First-principles data

## Rb2HfBr4I2 in C2/m
DFT (PBEsol) results
minimum optical phonon frequency ω_min at the Γ point (imaginary modes negative): 18.79 1/cm

## Mn2CoGa in No. 216, (111)-plane biaxial strain: +2.4%
r2SCAN meta-GGA results
a-axis length: 5.966 angstrom
ρ_calc: 7.469 g/cm³
mean nearest-neighbour (NN) spacing: 2.508 angstrom
shortest bond length from Mn to its first coordination sphere: 2.496 angstrom
maximum first-shell Mn–neighbour separation r_max: 2.612 angstrom
strain along the (111) plane normal: -1.166 %
experiment: unstrained Mn2CoGa (F-43m): a = 5.862 Å (polycrystal, powder XRD)

## Mg2CdZn2S5 in No. 119, +3% (001) biaxial strain, out-of-plane dimension fixed
r2SCAN meta-GGA results
minimum optical phonon frequency ω_min at the Γ point (imaginary modes negative): 52.23 1/cm
average ε_∞: 4.703
direction-averaged n(0): 2.169
double refraction (n_e − n_o): -0.035

## KRb2VO4 in No. 121, at 2.5 GPa
HSE06+BSE results
binding energy E_bind of the lowest momentum-direct exciton: 3.015 eV
lowest bright exciton energy: 3.021 eV

## Mg2TiO4 (dimagnesium titanate) in No. 12
N12 results
average ε_∞: 4.100
direction-averaged n(0): 2.025
experiment: Mg2TiO4 (cubic, Fd-3m): refractive index = 1.959 (at 589 nm)

## Na2MoOF5 in No. 107
r2SCAN meta-GGA results
largest on-site spin moment: 0.533 Bohr magnetons

## Ba2Au3Pb in Pmm2
PBEsol+D3(BJ) results
average DOS within approximately ±0.2 eV of the Fermi level: 0.488 states/eV per atom

## ScAlN2 in No. 166, at 7.5 GPa
DFT (PBEsol) results
remark: without LO-TO splitting
maximum zone-center phonon frequency (no LO-TO splitting): 706 1/cm

## ZrVNb2N4 in No. 25
HSEsol+SOC results
average DOS within approximately ±0.2 eV of the Fermi level: 0.352 states/eV per atom

## TaIrCo4 in No. 216
DFT (PBEsol) results
C44: 113.7 GPa
largest on-site spin moment: 1.311 Bohr magnetons
Poisson's ratio (Voigt–Reuss–Hill average): 0.306
aggregate compressional wave velocity V_P: 5.343 km/s
isotropic aggregate V_S: 2.824 km/s
Debye temperature (elastic): 411.7 K

## Cu3TaS2Te2 in No. 35, -1.5% [010] uniaxial strain
r2SCAN meta-GGA results
minimum optical phonon frequency ω_min at the Γ point (imaginary modes negative): 69.53 1/cm
average ε_∞: 7.290
direction-averaged n(0): 2.700

## MoTiSiGe3 in No. 5, (010)-plane biaxial strain: -1.5%
optB88-vdW results
mean atomic volume: 15.6 Å3/atom

## CuAlCOCl4 in No. 2
rVV10 results
minimum optical phonon frequency ω_min at the Γ point (imaginary modes negative): 31.54 1/cm

## TaP in I41md, -0.8% biaxial strain in the (001) plane
MACE-MPA-0 (machine-learned potential) results
remark: without LO-TO splitting
maximum zone-center phonon frequency (no LO-TO splitting): 340 1/cm
experiment: unstrained TaP (non-centrosymmetric body-centred tetragonal (NbAs type), I41md): highest zone-centre phonon = 410.9 cm⁻¹ (single crystal, 300 K, polarized micro-Raman)

## Ga2Se2Te in I41md, +3% biaxial strain in the (100) plane
r2SCAN meta-GGA results
remark: without LO-TO splitting
maximum zone-center phonon frequency (no LO-TO splitting): 279 1/cm

## MgSnSbBi in No. 160
DFT (PBEsol) results
remark: without LO-TO splitting
maximum zone-center phonon frequency (no LO-TO splitting): 266 1/cm